Crystal; Space group; System; lab value; Theory; Calculated band gap [eV]
trigonal WMoS2Se2; P3m1; +2.4% equibiaxial strain in (0001); WMoS2Se2 (alloy, P63/mmc): optical gap 1.74 eV (nanostructure, UV-Vis absorbance); HSE06@PBE; 1.06
InOF; Fddd; +4.5% shear strain between [100] and [010]; -; DFT-PBE; 1.49
GaGe2BiSe5; P3m1; on the lattice of ScGe2BiSe5; -; rev-vdW-DF2; 0.00
Ga2AlSbAs2; I-4m2; -; -; HSE06@PBE; 1.03